Xe [P63/mmc], -2.4% biaxial strain in the (0001) plane by rVV10 → volume 52.2 Å^3/atom
Sn2P3O10 [Cm] by r2SCAN → length of lattice vector b 14.59 Å, unit-cell parameter c 4.836 Å, ρ_calc 4.170 g/cm3, mean NN distance 1.609 Å, β angle of the conventional unit cell 99.73 degrees
tetragonal Ga₂Co₂Ca [I4/mmm], at the lattice parameters of CaCo₂Si₂ by HSE06 → bulk modulus B0 146 GPa
MoZrCN [P4mm] by HSE06 (remark: doubtful: it includes the strain energy of another functional's geometry) → formation enthalpy -0.67 eV atom⁻¹
trigonal MnPdCoFe₃ [P3m1] by HSE06 → theoretical VBM–CBM gap 0.00 eV
hexagonal Ni₂Au₃Ca [P6/mmm] by LDA → average DOS within approximately ±0.2 eV of the Fermi level 0.636 states/eV per atom, largest on-site spin moment 0.000 μ_B
Ga5AlN3As3 [Cm] by PBEsol → theoretical VBM–CBM gap 0.00 eV
β-TaNO, pressure: 20 GPa by r2SCAN → average electron effective mass 0.72 m_0
tetragonal MoTaHf₄Zr₂Ge₄ [I4mm] by PBEsol → average DOS within approximately ±0.4 eV of the Fermi level 0.679 states/eV per atom, GH 38.07 GPa, E_Hill 105.0 GPa, second-order elastic constant C11 236.6 GPa, second-order elastic constant C12 90.79 GPa, second-order elastic constant C13 90.75 GPa
trigonal Al₃Ga₃P₄N₂ [P3m1] by r2SCAN → reciprocal of the direction-averaged inverse hole effective mass 0.316 m_0, GH 60.24 GPa, E_Hill 152.4 GPa, second-order elastic constant C11 188.9 GPa, second-order elastic constant C12 67.21 GPa
tetragonal RbBrF [I4/mmm] by PBEsol → second-order elastic constant C13 12.11 GPa, second-order elastic constant C33 66.63 GPa, second-order elastic constant C44 4.20 GPa, polycrystalline Poisson's ratio ν (Hill average) 0.325, polycrystalline longitudinal sound velocity 2.907 km s⁻¹, S-wave velocity of the polycrystalline material 1.482 km s⁻¹
tetragonal ZrHgCuAgS₄ [I-4] by HSE06 → theoretical VBM–CBM gap 1.61 eV
orthorhombic Zr₂PbBaO₆ [Amm2] by PBEsol (remark: doubtful) → reciprocal of the direction-averaged inverse hole effective mass 1.624 m_0
Rb2AgCrI6 [P-3m1] by PBEsol → largest on-site spin moment 2.989 μ_B
hexagonal NiMg₂ by PET-OMat-S (machine-learned potential) → volume 17.0 Å^3/atom; vs observed: volume = 17.25 Å³/atom (diffraction)
rhombohedral calcium hexafluorosilicate [R-3] by HSE06 → theoretical direct gap Eg,dir 9.776 eV
monoclinic ordered PdSe₀.₅S₁.₅ [P2₁] by HSE06 (remark: doubtful) → theoretical direct gap Eg,dir 1.602 eV
tetragonal SnTiBa₂O₆ [P4/mmm] by PBEsol → ρ_calc 6.713 g/cm3, mean NN distance 2.160 Å, a-axis length 4.056 Å, unit-cell parameter c 8.076 Å, Ti-site bond length averaged over the 6 nearest neighbours 1.999 Å
2H-tantalum diselenide by OFR2 → average DOS within approximately ±0.2 eV of the Fermi level 0.820 states/eV per atom
tetragonal Pd₈Zr [I4/mmm] by PBEsol → volume 15.0 Å^3/atom
rhombohedral Hg₄Mg₃Se₂Te₅ [R3m], uniaxially strained by -1.6% along [0001] by HSE06 → theoretical direct gap Eg,dir 0.608 eV, strain energy 1.402 meV per atom, σ_uniaxial (tensile > 0) -0.872 GPa
monoclinic ordered SiS₀.₅Se₁.₅ [Cm] by HSE06+D3 → a-axis length 11.92 Å, length of lattice vector b 5.768 Å, unit-cell parameter c 5.797 Å, ρ_calc 3.090 g/cm3, mean NN distance 2.203 Å
cubic InLa₆Se₈ [Fm-3m] by PET-OMat-S (machine-learned potential) → formation enthalpy -1.78 eV atom⁻¹
Ti2Ni7 [Fmmm] by PBEsol → formation enthalpy -0.35 eV atom⁻¹